First-principles data

β-MnO2 in P42/mnm, (001) surface, 5.7 Å film by PW91 (remark: not the ground state) => highest spin magnetic moment among all atomic sites 2.726 Bohr magnetons
SmCd in Pm-3m by DFT (PBEsol) => magnetization M 3.12 μB/atom; vs experimental value: saturation moment per atom 0.025 μB (polycrystal, 77 K, magnetization)
Si7Ge in No. 8, neutral V_Ge, Si-rich limit, 32-atom supercell by MS2 (remark: doubtful: it includes the strain energy of another functional's geometry) => defect formation enthalpy ΔH_f 3.63 eV
lanthanum hafnium zirconium oxide La4Hf2ZrO12 in No. 148 by DFT (PBEsol) => mass density 7.765 g cm⁻³, mean nearest-neighbor separation 2.136 angstrom, a-axis length 5.786 angstrom, lattice parameter c 26.46 angstrom, average distance from Zr to its 6 nearest neighbors 2.088 angstrom, average distance from Hf to its 6 nearest neighbors 2.088 angstrom
CuNiAl intermetallic in No. 107, (100)-oriented surface, thickness t = 5.9 Å by DFT (PBE) => mean nearest-neighbor separation 2.442 angstrom, separation of the film's two opposite outermost atomic planes 4.333 angstrom, closest atom–atom distance 2.406 angstrom
Sn3Ge2SiN8 in No. 44, Ga_Ge, 1 out of 4 by MS2 (remark: doubtful: it includes the strain energy of another functional's geometry) => substitution energy E_sub 0.66 eV
delta-tungsten mononitride in No. 187, O_N, 1 out of 18 by DFT (r2SCAN) => a-axis length 2.858 angstrom, lattice parameter c 2.937 angstrom, mean dopant-site bond length (CN = 6) 2.332 angstrom, per-atom volume change ΔV/V_0 1.337 %
Fe2SSe, sheet by DFT (PBEsol) (remark: doubtful) => work function Φ 4.84 eV